DFT results

With HSE06+D3, we obtain for montebrasite (LiAl(PO$_{4}$)(OH)) a lattice constant a of 4.984 Å, a lattice constant b of 5.155 Å, a lattice constant c of 6.979 Å, a cell angle α of 106.59 degrees, a cell angle β of 109.27 degrees and a cell angle γ of 97.88 degrees. Measurements on it find a = 5.18, b = 7.15, c = 5.04 Å (triclinic montebrasite, structure determination from earlier work, on the paper's own axes).
With r²SCAN+rVV10, we obtain for beta-Ga$_{2}$Se$_{3}$ (space group #9) a formation energy of -0.7 eV/atom. Measurements on Ga2Se3 (phase not stated) find a formation enthalpy of -406 kJ/mol.
With DFT-r2SCAN, we obtain for KBH$_{4}$ (space group #137) a cohesive energy of 3.19 eV per atom.
Calculations on MnGa4 (space group Im-3m) with optB88-vdW yield a formation energy of -0.2 eV/atom.
Calculations on chalcopyrite CuAlS$_{2}$ with DFT (LDA) yield a bulk modulus of 99 GPa. Experimentally, CuAlS2 (I-42d) has a bulk modulus of 99 GPa (300 K, X-ray diffraction under pressure).
Calculations on Heusler Ru2MnSi (space group Fm-3m) with PBE+D3 (remark: in its own antiferromagnetic order) yield a net magnetic moment of 0.0 μB/atom.
Calculations on CsErZnSe3 (space group Cmcm) with vdW-DF2 yield a lattice constant a of 4.276 Å, a lattice constant b of 16.301 Å and a lattice constant c of 11.199 Å. As measured, it has a = 4.117, b = 15.816, c = 10.857 Å (153 K, diffraction, on the paper's own axes).
With HSEsol, we obtain for L12 ZrRh$_{3}$ a Debye temperature of 482 K. As measured, it has a Debye temperature of 436 K (calorimetric).